Compound  Symmetry  System  Functional  Remark  Volume [Å³ per atom]  observed
rutile TiO2  -  uniaxially strained by +1% along [001]  PBEsol  -  10.4  unstrained TiO2 (P42/mnm): volume = 10.41 Å³/atom (diffraction)
SnGeSi2O8  Pmmm  +1.6% uniaxial strain along [010]  PBEsol  -  9.5  -
MoTi2Al  Fm-3m  -  LDA  -  15.1  -
polarite (PdBi)  -  biaxially strained by +0.8% in the (100) plane  SevenNet-l3i5 (machine-learned potential)  -  22.1  unstrained PdBi (Cmc21): volume = 20.90 Å³/atom (diffraction)
BaSb2  P6/mmm  -  PBE  -  36.6  BaSb2 (P21/m): volume = 34.73 Å³/atom (293 K, diffraction)
ordered W0.5Mo0.5N  Pmm2  biaxially strained by -1% in the (010) plane  PET-OMAD-S (machine-learned potential)  -  9.9  -
ordered Ta0.5Nb0.5Si0.5Ge0.5  Pmm2  P = 1.5 GPa  CHGNet 0.3.0 (machine-learned potential)  doubtful: it relaxed to a cell whose proportions differ from the given one's by over 8%  16.6  -
Co2Fe  P-6m2  -  PBEsol  doubtful: the run may have ended in a false, metastable or unconverged electronic or spin state  10.3  -
ordered LuTa0.5Nb0.5O4  Immm  -  PBE  -  13.0  -
PdSbI  Pca21  biaxially strained by -4.5% in the (001) plane  PBE+D3(BJ)  -  24.6  -
ferroelectric NbLiO3  -  -  PET-MAD-S 1.6 (machine-learned potential)  -  10.5  volume = 10.63 Å³/atom (293 K, diffraction)
HfSSe  R3m  -  PBE+D3(BJ)  -  22.6  -